compound	space group	case	functional	remark	result	experimental value
Al2B2NAs3	Cm, #8	-	MACE-MPA-0 (machine-learned potential)	-	K0 52 GPa	-
Mg3ZnS4	R-3m, #166	-	DFT (PBEsol)	-	lowest ω_opt(Γ) (< 0 if imaginary) 85.49 cm⁻¹	-
LaPt2Cd2	I4/mmm, #139	on the lattice of LaPt2Sn2	r2SCAN meta-GGA	doubtful	Drude plasma energy ħω_p along the c axis 4.364 eV	-
AlTaO4	I41md, #109	-	HSE06 hybrid DFT	-	cell volume per atom 10.3 Å3/atom	AlTaO4 (C2/m): volume 11.73 Å³/atom (diffraction)
Nb7Pt	P4/mmm, #123	-	SG4	-	lowest ω_opt(Γ) (< 0 if imaginary) 106.8 cm⁻¹	-
Nb2Ru	P-3m1	-	r2SCAN-L	-	cell volume per atom 16.5 Å3/atom	-
PbCaO2	Pnma, #62	at 8 GPa	PET-OMat-S+D3(BJ) (machine-learned potential)	-	cell volume per atom 15.3 Å3/atom	-
PtPb2	Fm-3m, #225	-	DFT (PBEsol)	-	cell volume per atom 25.2 Å3/atom	-